Calculated properties

C₃Ta₅Ti (space group R3, #146), neutral Ti monovacancy (V_Ti), 36-atom cell, from the pure elements; r2SCAN; formation energy E_f 5.7 eV
Ag₄In (space group I4/m, #87), substitutional Li impurity at the Ag site (Li_Ag), 25% Li; r2SCAN; electronic density of states near the Fermi level (within about 0.4 eV) 0.263 states/eV per atom
Ga7AsSb6 (space group Imm2), neutral Ga vacancy (site 1 of 4), 28-atom cell; r2SCAN; average nearest-neighbor outward relaxation at the defect site -0.275 Å; maximum change in position of a host atom 0.467 Å
Cu₃Pt₂ (space group C2/m, #12), neutral interstitial B (Bᵢ), 30-atom cell; r2SCAN+D3(BJ)-ATM; electronic density of states near the Fermi level (within about 0.4 eV) 0.489 states/eV per atom
AgAuInPd (space group I4̄m2, #119), substitutional Pt impurity at the Pd site (Pt_Pd), 1 in 8; PBEsol; electronic density of states near the Fermi level (within about 0.4 eV) 0.356 states/eV per atom
AlAs₄In₄P (space group I4̄m2, #119); r2SCAN+D3(BJ)-ATM; formation enthalpy -0.4 eV/atom
(101) Mg₂Rh₂Zn surface (space group P4/mbm, #127), 13.2 Å film; HSE12s (remark: doubtful); electronic density of states near the Fermi level (within about 0.2 eV) 0.254 states/eV per atom
zinc-blende MgSe; r2SCAN; B0 50 GPa; vs experimental value: MgSe (Fm-3m): bulk modulus 62.8 GPa (powder, energy-dispersive X-ray diffraction under pressure)
Cd₄Mg₂S₄SeTe (space group Cm, #8); HSE06; formation enthalpy -0.9 eV/atom
Ta4WMo5 (space group P4/mmm), (110) surface, 9.0 Å film; r2SCAN; ⟨dNN⟩ 2.707 Å; vertical distance between the film's topmost and bottommost nuclei 6.797 Å; minimum interatomic distance 2.615 Å
cubic MgO₂, substitutional B impurity at the O site (B_O), 12.5% B; PBEsol; theoretical HOMO-LUMO gap 0.328 eV
ordered Cd₀.₇₅Hg₀.₂₅O (space group Pmn2₁, #31); HISS; theoretical electronic band gap 1.3 eV
(100) Ag₂Au₈Sc surface (space group C2/m, #12), 21.4 Å film; r2SCAN+D3(BJ); electronic density of states near the Fermi level (within about 0.2 eV) 0.267 states/eV per atom
L12 Cu₃Pt, substitutional Hf impurity at the Pt site (Hf_Pt), 1 in 8; PBEsol; electronic density of states near the Fermi level (within about 0.4 eV) 0.412 states/eV per atom
Cu₂Te (space group Cmcm, #63); BEEF-vdW; electronic density of states near the Fermi level (within about 0.4 eV) 0.404 states/eV per atom
As₄GeHg₂Sn (space group Fmm2, #42); r2SCAN; lattice parameter along the a axis 8.388 Å; b 8.389 Å; cell parameter along the c axis 12.30 Å; density 6.849 g/cm3; ⟨dNN⟩ 2.540 Å; average distance d_avg from Ge to the 4 nearest atoms 2.478 Å
Ni2V2O7 (space group C2/m); HSE06; net spin moment 0.4 μB per atom
(112̄0) CF₂Y₂ surface (space group P3̄m1, #164), 9.1 Å film; HSE03+SOC; theoretical Eg^dir 1.451 eV
C₄HfNbTa₂ (space group Pmm2, #25), neutral Ta monovacancy (V_Ta) (site 1 of 2), 32-atom cell, from the pure elements; vdW-DF2 (remark: doubtful: it includes the strain energy of another functional's geometry); formation energy E_f 3.3 eV
AlBi₂O₆Sc (space group P2₁/c, #14), substitutional Pb impurity at the Bi site (Pb_Bi), 1 in 8; r2SCAN+rVV10 (remark: doubtful: it includes the strain energy of another functional's geometry); ΔE_sub 1.0 eV
(112̄0) MgP₂Zn₂ surface (space group P3̄m1, #164), 9.8 Å film; PBEsol; ionisation energy 4.6 eV
AsAuK₂S₄ (space group P2₁/m, #11), neutral Au on the As site (Au_As), 32-atom cell, from the pure elements; HSE06 (remark: doubtful: it includes the strain energy of another functional's geometry); formation energy E_f 4.4 eV
Cl₆MgMn₂ (space group C2/m, #12); r2SCAN+rVV10 (remark: not the ground state); lattice parameter along the a axis 15.71 Å; b 3.653 Å; cell parameter along the c axis 7.191 Å; density 2.853 g/cm3; ⟨dNN⟩ 2.515 Å; angle β between the conventional lattice vectors a and c 101.9 °
InAl2NAs2 (space group P3m1), (11-20) surface, 9.6 Å film; r2SCAN; surface energy 0.7 J m-2
AlAs₂In₃Sb₂ (space group Amm2, #38); PBEsol; volume 30 A^3/atom
FeIr3Ga2 (space group P4/mmm), (101) surface, 5.7 Å film; PBEsol; net spin moment 0.6 μB per atom
(001) OZn₂Zr₃ surface (space group P4₁32, #213), 5.4 Å film; optPBE-vdW; electronic density of states near the Fermi level (within about 0.2 eV) 0.857 states/eV per atom
Ca2ScTaO6 (space group Fm-3m); LDA; direction-averaged hole mass mh (harmonic mean) 1.220 m0; highest Γ-point phonon frequency of the simulation cell 941.5 cm⁻¹
antifluorite GeMg₂ (space group Fm3̄m, #225); r2SCAN; formation enthalpy -0.4 eV/atom; vs experimental value: formation enthalpy -115.2 kJ/mol (cubic, 298 K)
BaNpP2O8 (space group C2/c), neutral O vacancy (site 4 of 4), 48-atom cell; PBEsol; net spin magnetisation per cell 12 Bohr magnetons; max. atomic spin moment ms 2.667 Bohr magnetons
Rb2NaCrF6 (space group Fm-3m), Cs substituting for Rb, 1 in 6; r2SCAN+rVV10; theoretical widest band gap in the vicinity of the Fermi level 3.511 eV; theoretical HOMO-LUMO gap 3.511 eV
Hf₂S₇SeSn₂ (space group Pm, #6), neutral Se on the Sn site (Se_Sn) (next to 6 S), 24-atom cell; r2SCANh; theoretical widest band gap in the vicinity of the Fermi level 0.990 eV; theoretical HOMO-LUMO gap 0.990 eV